CoFCl, two-dimensional crystal; r2SCAN (remark: doubtful: it relaxed to a cell whose proportions differ from the given one's by over 8%); maximum spin magnetic moment on a single atom: 2.636 μB
orthorhombic barium manganese fluoride (space group Cmc2$_1$, No. 36); LDA+U (remark: not the ground state); maximum spin magnetic moment on a single atom: 4.657 μB [measured: ordered moment 4.8 μB (for Mn, neutron diffraction)]